Compound & Space group & Case & Functional & Remark & Result & lab value \\
\hline
Ba3Mg2As4 & C2/m, #12 & P = 4.5 GPa & PET-OMAD-S+D3(BJ) (machine-learned potential) & - & lowest optical phonon frequency at Γ (imaginary shown as negative) 76.11 cm-1 & - \\
V2PtC & R3m, #160 & - & r2SCAN & - & E_form -0.65 eV per atom & - \\
SnNi3Ge2 & P6/mmm & - & r²SCAN+rVV10 & - & E_form -0.22 eV per atom & - \\
MgCdHgS3 & Cm & - & rev-vdW-DF2 & - & calculated band gap 1.02 eV & - \\
Ca4CdTe5 & I4/mmm, #139 & - & PBEsol & - & K0 43 GPa & - \\
monoclinic VBiO4 & C2/c & - & M06-SX & - & calculated direct band gap 4.018 eV & - \\
Na2ThBr6 & P-31m & - & BEEF-vdW & - & arithmetic mean of the Voigt and Reuss shear moduli 5.14 GPa; Hill-averaged Young's modulus 13.20 GPa; elastic tensor component C11 25.49 GPa; elastic tensor component C12 7.75 GPa; elastic tensor component C13 4.23 GPa & - \\
CeFeGe3 & I4mm & - & CHGNet 0.3.0 (machine-learned potential) & without LO-TO splitting & maximum zone-center phonon frequency (no LO-TO splitting) 248 cm-1 & - \\
Mg3Au2In & P4/mmm, #123 & - & r2SCAN & - & a 3.321 Å; c lattice constant 10.41 Å; volumetric mass density 8.409 g/cm³; average nearest-neighbor distance 2.867 Å & - \\
Cd2SnSe2S2 & Fmm2, #42 & - & PBEsol & - & effective mass of electrons 0.16 m0 & - \\
Nb4TaCN4 & P-6m2, #187 & - & PBEsol & - & E_form -1.13 eV per atom & - \\
BaZnAgSnGe & Imm2, #44 & - & PET-OMAD-S (machine-learned potential) & - & volume 23.5 Å^3/atom & - \\
Na3F2Cl & P-3m1, #164 & - & PBEsol & - & K0 38 GPa & - \\
MnCuAl2 & P4/mmm, #123 & - & HSE06 & - & electronic DOS in a window of about ±0.2 eV centered on the Fermi energy 0.254 states/eV per atom; spin polarization near EF -28.46 %; maximum local spin moment 3.848 Bohr magnetons & - \\
CuAu2Ag6Sn3 & C2/m, #12 & - & AM05 & - & electronic DOS in a window of about ±0.4 eV centered on the Fermi energy 0.307 states/eV per atom & - \\
KIrSe2 & R-3m, #166 & - & GAM & - & volume 24.1 Å^3/atom & - \\
Mo3GeSi2 & P4/mmm, #123 & - & PBEsol & - & volume 14.1 Å^3/atom & - \\
AuAg3 & I4/mmm & - & vdW-DF3-opt2 & - & lowest optical phonon frequency at Γ (imaginary shown as negative) 94.30 cm-1 & - \\
NbPtAl2 & P4/mmm & -0.75% uniaxial strain along [001] & WC & - & electronic DOS in a window of about ±0.2 eV centered on the Fermi energy 0.437 states/eV per atom; average Fermi velocity 4.463 10⁵ m/s; energy difference ΔE with respect to the unstrained lattice 0.099 meV per atom; uniaxial stress (tension positive) -0.323 GPa & - \\
K3NaMoWO8 & P3m1 & - & SCAN0 & - & calculated direct band gap 7.400 eV & - \\
AgLiSn2Br6 & R3, #146 & - & HSE06 & - & calculated band gap 3.57 eV & - \\
L12 TiIr3 & - & - & PET-MAD-S 1.6 (machine-learned potential) & - & volume 14.3 Å^3/atom & volume = 14.21 Å³/atom (diffraction) \\
YSc3C2 & R-3m, #166 & - & HSE06 & - & E_form -0.56 eV per atom & - \\
CaLaPd2As2 & P-3m1, #164 & - & WC & doubtful: it includes the strain energy of another functional's geometry & E_form -1.13 eV per atom & - \\